{"compound": "ordered Bi₂Se₁.₅Te₁.₅", "space_group": "R3m", "system": "fixed Bi₄S₃Te₃ cell", "method": "DFT-HSE06", "computed VBM–CBM gap [eV]": 0.48}
{"compound": "Hf2CoAl3", "space_group": "Cmmm", "method": "vdW-DF-C09", "computed VBM–CBM gap [eV]": 0.00}
{"compound": "Au1 Br1 I3 In1", "space_group": "P1", "system": "fixed AuGaBrI₃ cell", "method": "rVV10", "computed VBM–CBM gap [eV]": 1.27}
{"compound": "ordered LaCoSi₀.₅Ge₀.₅P", "space_group": "P2₁/m", "system": "ferromagnetic (010) planes stacked antiferromagnetically", "method": "HISS", "computed VBM–CBM gap [eV]": 0.00}
{"compound": "Ne", "space_group": "Fm-3m", "system": "at 4 GPa", "method": "HSE06+D3", "computed VBM–CBM gap [eV]": 15.48, "experimental value": "Ne (solid, Fm-3m) at ambient pressure: band gap = 21.6 eV"}
{"compound": "Hf1 Pt1 S6 Sn1", "space_group": "P3m1", "method": "evGW0@r²SCAN", "computed VBM–CBM gap [eV]": 1.64}
{"compound": "MoCu5", "space_group": "P-62m", "system": "on the lattice of MoNi5", "method": "DFT-r2SCAN", "computed VBM–CBM gap [eV]": 0.00}
{"compound": "C₉H₈INO₂S", "space_group": "P-1", "system": "under an applied pressure of 3 GPa", "method": "HSE06+D3(BJ)", "computed VBM–CBM gap [eV]": 3.36}
{"compound": "In1 Nb2 Rh2 Sb1", "space_group": "I-42d", "method": "TPSSh", "computed VBM–CBM gap [eV]": 0.80}
{"compound": "Al3 Mo1 Ru4", "space_group": "P4/mmm", "method": "DFT-HSE06", "computed VBM–CBM gap [eV]": 0.00}
{"compound": "Fe1 Ni1 Pt10", "space_group": "P2/m", "method": "DFT-r2SCAN", "remark": "not the ground state", "computed VBM–CBM gap [eV]": 0.00}
{"compound": "C3 Nb2 Ta2 Ti2", "space_group": "C2/m", "method": "LAK", "computed VBM–CBM gap [eV]": 0.00}
{"compound": "Au3 Cu1", "space_group": "Pmmn", "method": "rMS-RPBEl", "computed VBM–CBM gap [eV]": 0.00, "experimental value": "Au3 Cu1 (ordered L1_2, Pm-3m): band gap = 0 eV (metallic, no gap)"}
{"compound": "As2 Ga2 In1 P1", "space_group": "P3m1", "method": "DFT-HSE06", "computed VBM–CBM gap [eV]": 0.97}
{"compound": "Br2 Sn1", "space_group": "P4₂/mnm", "method": "rev-vdW-DF2", "computed VBM–CBM gap [eV]": 1.55, "experimental value": "Br2 Sn1 (Pnma): band gap = 3.4 eV (powder, 300 K, diffuse reflectance)"}
{"compound": "Cs2HgSe2", "space_group": "C2/m", "method": "r²SCAN0", "computed VBM–CBM gap [eV]": 3.41, "experimental value": "Cs2HgSe2 (Pbam): band gap = 2.9 eV (powder, diffuse reflectance)"}
{"compound": "Co1 Se2", "space_group": "C2/m", "system": "under an applied pressure of 6 GPa", "method": "HISS", "computed VBM–CBM gap [eV]": 0.00, "experimental value": "Co1 Se2 (phase not stated) at ambient pressure: band gap = 0 eV (a metal, no gap)"}
{"compound": "Ba6IrO", "space_group": "P-31m", "method": "r²SCAN+rVV10", "computed VBM–CBM gap [eV]": 0.00}
{"compound": "ordered Ba₀.₂₅Ca₀.₇₅Se", "space_group": "Cmmm", "method": "LDA (VWN)", "computed VBM–CBM gap [eV]": 1.80}
{"compound": "Si3TeO8", "space_group": "C2", "method": "DFT-HSE06", "computed VBM–CBM gap [eV]": 5.24}
{"compound": "ordered In₀.₆₂₅Ga₀.₃₇₅Sb₀.₅As₀.₅", "space_group": "R3m", "method": "DFT (LDA)", "computed VBM–CBM gap [eV]": 0.00}
{"compound": "GdGaO3", "space_group": "Pm-3m", "method": "DFT-HSE06", "computed VBM–CBM gap [eV]": 4.04}
{"compound": "Ga1 Pt2 Sc1", "space_group": "Cmcm", "method": "HSE03", "computed VBM–CBM gap [eV]": 0.00}
{"compound": "Co3 Ni2 Y1", "space_group": "P6/mmm", "system": "uud state", "method": "SOGGA", "computed VBM–CBM gap [eV]": 0.00}